YZn₂Ge (space group No. 123), +2.4% equibiaxial strain in (001), other strain components zero / DFT-PBEsol (remark: without LO-TO splitting) / highest Γ-point phonon frequency 203 1/cm
SrCaO₂ (space group No. 141), uniaxially strained by +3% along [110], zero transverse strain / r²SCAN+D3(BJ)-ATM (remark: without LO-TO splitting) / highest Γ-point phonon frequency 360 1/cm
Be₃Hg₂SSe₄ (space group No. 160) / DFT-r2SCAN (remark: without LO-TO splitting) / highest Γ-point phonon frequency 615 1/cm
Ca2SnO4 (space group Pbam), +3% biaxial strain in the (001) plane / DFT-HSE06 (remark: without LO-TO splitting) / highest Γ-point phonon frequency 604 1/cm
Mn₂CoGe (space group No. 216), [110], [001] shear strain component = +4.5% / DFT-PBEsol (remark: doubtful; without LO-TO splitting) / highest Γ-point phonon frequency 289 1/cm
wurtzite MgTe (space group P63mc), +1.5% biaxial strain in the (0001) plane, other dimensions held / DFT-PBEsol (remark: without LO-TO splitting) / highest Γ-point phonon frequency 250 1/cm
BeZnTe₂ (space group No. 156), -0.75% biaxial strain parallel to (0001) / DFT-PBEsol (remark: without LO-TO splitting) / highest Γ-point phonon frequency 466 1/cm
tetradymite-type Bi₂Te₂Se, +1.5% uniaxial strain parallel to [11̄00] / DFT (LDA) (remark: without LO-TO splitting) / highest Γ-point phonon frequency 150 1/cm [experiment: unstrained Bi2Te2Se (R-3m): highest zone-centre phonon = 157.7 cm⁻¹ (8 K, Raman scattering)]